DFT results

* hexagonal nickel germanide Ni2Ge (P63/mmc, No. 194), Cr replacing Ge, dopant: Cr, 8.33%: r²SCAN lattice constant a 3.989 Å, lattice constant c 5.020 Å, mean distance from the doped site to its 11 nearest neighbours 2.541 Å, change in volume per atom 0.211 %
* monoclinic yttrium scandium indium nitride Y2Sc5InN8 (C2/m, No. 12): r²SCAN lattice constant a 10.86 Å, lattice constant b 3.279 Å, lattice constant c 11.31 Å
* monoclinic Sn3GeSi2 (Cm, No. 8): r²SCAN lattice constant a 14.09 Å, lattice constant b 4.281 Å, lattice constant c 12.13 Å
* hexagonal cesium arsenide Cs3As (P63cm, No. 185): r²SCAN lattice constant a 10.85 Å, lattice constant c 11.25 Å [measured: a = 10.783, c = 11.147 Å (single crystal, 293 K, single-crystal X-ray diffraction)]